Calculated properties

compound & symmetry & case & functional & remark & result & observed \\
\hline
Mg6SbAs3 & Cm, #8 & - & PET-OMAD-S (machine-learned potential) & - & atomic volume 22.2 Å^3/atom & - \\
YScIn2N4 & I-4m2, #119 & - & PET-OMat-S (machine-learned potential) & - & elastic stiffness constant C44 109.8 GPa; Poisson's ratio (Voigt–Reuss–Hill average) 0.258; longitudinal sound speed in the polycrystalline material 6.550 km s⁻¹; transverse sound velocity vt of the polycrystalline aggregate 3.741 km s⁻¹; Debye temperature from elastic constants 524.0 K & - \\
rhombohedral bismuth & R-3m, #166 & - & PET-OMAD-S (machine-learned potential) & - & VRH shear modulus G 14.36 GPa; Hill Young's modulus EH 37.80 GPa; elastic stiffness constant C11 61.82 GPa; elastic stiffness constant C12 24.42 GPa; elastic stiffness constant C13 25.76 GPa; elastic stiffness constant C33 39.58 GPa & shear modulus 12.5 GPa (rhombohedral), Young's modulus 32 GPa (in tension), C11 63.7 GPa (single crystal, 295 K), C12 24.7 GPa (single crystal, 300 K), C13 24.7 GPa (single crystal, 295 K), C33 38.1 GPa (single crystal, 301 K, adiabatic) \\
CoCuAl3 & P3m1, #156 & - & DFT-PBEsol & - & density of states within about 0.2 eV of the Fermi energy 0.276 states/eV per atom; VRH shear modulus G 89.33 GPa; Hill Young's modulus EH 219.1 GPa; elastic stiffness constant C11 246.6 GPa; elastic stiffness constant C12 81.84 GPa; elastic stiffness constant C13 62.56 GPa & - \\
HfWN2 & P-6m2, #187 & - & DFT-PBEsol & doubtful & electron-phonon resistivity at 300 K 34.5 uOhm cm & - \\
Ti2VCN2 & P3m1, #156 & - & DFT-PBEsol & - & ρ0λ within the basal plane 8.812 10⁻¹⁶ Ω m²; bulk resistivity × MFP, c direction 9.713 10⁻¹⁶ Ω m²; Poisson's ratio (Voigt–Reuss–Hill average) 0.221; longitudinal sound speed in the polycrystalline material 10.14 km s⁻¹; transverse sound velocity vt of the polycrystalline aggregate 6.070 km s⁻¹; Debye temperature from elastic constants 956.1 K & - \\
LuAuGe & P63mc, #186 & at a pressure of 12 GPa & DFT-PBEsol & - & change in cell volume -8.754 % & - \\
ScAlN2 & R-3m, #166 & -1.6% biaxial strain parallel to (0001) & DFT-PBEsol & - & bulk modulus B 259 GPa & - \\
IrSe2 (iridium diselenide) & P42/mnm, #136 & - & DFT-PBE & - & density of states within about 0.2 eV of the Fermi energy 1.131 states/eV per atom & - \\
Zr2TiB6 & R-3m, #166 & - & DFT-PBEsol & - & bulk modulus B 253 GPa & - \\
delta′-NbN & P63/mmc & - & DFT-PBEsol & - & density of states within about 0.2 eV of the Fermi energy 0.202 states/eV per atom; average Fermi velocity 4.722 10⁵ m/s; VRH shear modulus G 212.4 GPa; Hill Young's modulus EH 528.0 GPa; elastic stiffness constant C11 621.7 GPa; elastic stiffness constant C12 224.6 GPa & NbN (hexagonal epsilon-NbN, P63/mmc): shear modulus 200.5 GPa (ceramic, 300 K, ultrasonic interferometry); NbN (ε, hexagonal, P63/mmc): Young's modulus 480 GPa \\
SnSiO4 & I41md, #109 & - & SCAN & - & ΔHf -2.28 eV/atom & - \\
hcp yttrium & P63/mmc, #194 & - & DFT-PBE & - & atomic volume 33.0 Å^3/atom & volume 33.18 Å³/atom (diffraction) \\
Al2BP3 & I-4m2, #119 & ε = +1% along [100], all other strain components zero & optB86b-vdW & - & electron effective mass 0.34 m_0 & - \\
SiO2 (silica) & Cc, #9 & at a pressure of 3 GPa & DFT-PBEsol & without LO-TO splitting & maximum zone-center phonon frequency (no LO-TO splitting) 1249 cm⁻¹ & SiO2 (P42/mnm) at ambient pressure: highest zone-centre phonon 966.2 cm⁻¹ (Raman) \\
rock-salt lithium chloride & - & - & MACE-MPA-0 (machine-learned potential) & - & atomic volume 17.4 Å^3/atom & volume 17.00 Å³/atom (diffraction) \\
β-AgI & P63mc & - & PBE0 & - & calculated bandgap 3.21 eV & band gap 2.8 eV \\
cubic barium fluoride & Fm-3m, #225 & - & DFT-PBEsol & - & Poisson's ratio (Voigt–Reuss–Hill average) 0.318; longitudinal sound speed in the polycrystalline material 4.385 km s⁻¹; transverse sound velocity vt of the polycrystalline aggregate 2.265 km s⁻¹; Debye temperature from elastic constants 282.0 K & Poisson's ratio 0.303 (fluorite, single crystal, 295 K, Hill average of single-crystal constants, ultrasonic pulse), longitudinal speed of sound 4.35 km/s (fluorite, polycrystal), transverse speed of sound 2.284 km/s (fluorite, 298 K, Hill average, pulse superposition), Debye temperature 282 K (cubic) \\
B2 CoGa & Pm-3m & on the lattice of CoAl & MACE-MPA-0 (machine-learned potential) & - & bulk modulus B 215 GPa & - \\
Ti2Cd & I4/mmm, #139 & +0.8% biaxial strain parallel to (001) & DFT-PBEsol & without LO-TO splitting & maximum zone-center phonon frequency (no LO-TO splitting) 273 cm⁻¹ & - \\
HfNiGe & F-43m & - & DFT (r2SCAN) & - & lowest zone-centre optic mode frequency (negative when imaginary) 199.0 cm⁻¹ & - \\
MgCN2 & R-3m & - & GW (G0W0 from PBEsol) & - & calculated lowest direct bandgap 6.594 eV & - \\
Ba3Al3SiGe2H3 & R3 & - & PBE+D3(BJ) & - & electron effective mass 0.24 m_0 & - \\
HfSiC2 & R3m, #160 & - & DFT (LDA) & - & calculated bandgap 1.20 eV & - \\
NbSiAs & P4/nmm, #129 & +1% biaxial strain parallel to (001) & DFT-PBEsol & - & E(ε) − E(0) 3.589 meV per atom; average in-plane normal stress (+ tensile, − compressive) 3.408 GPa & - \\
NaNCO & R3m, #160 & - & PET-MAD-S 1.6 (machine-learned potential) & - & atomic volume 13.9 Å^3/atom & volume 13.93 Å³/atom (diffraction) \\
ScGaAl2N4 & P4mm, #99 & - & DFT-PBEsol & without LO-TO splitting & maximum zone-center phonon frequency (no LO-TO splitting) 742 cm⁻¹ & - \\
CaF2 & Fm-3m & at 4 GPa & LAK & - & atomic volume 12.9 Å^3/atom & CaF2 (Fm-3m) at ambient pressure: volume 13.50 Å³/atom (100 K, diffraction) \\
GaScN2 & R3m, #160 & - & DFT-PBEsol & without LO-TO splitting & maximum zone-center phonon frequency (no LO-TO splitting) 639 cm⁻¹ & - \\
Al2BAs3 & I-4m2 & -1% biaxial strain in the (110) plane & DFT-PBEsol & - & strain perpendicular to the (110) plane 0.969 % & - \\
SnS2 (tin disulfide) & I-42d, #122 & - & MS2 & - & atomic volume 28.9 Å^3/atom & - \\
VN (vanadium nitride) & P-62m, #189 & - & DFT-PBEsol & - & atomic volume 9.0 Å^3/atom & VN (Fm-3m): volume 8.82 Å³/atom (293 K, diffraction) \\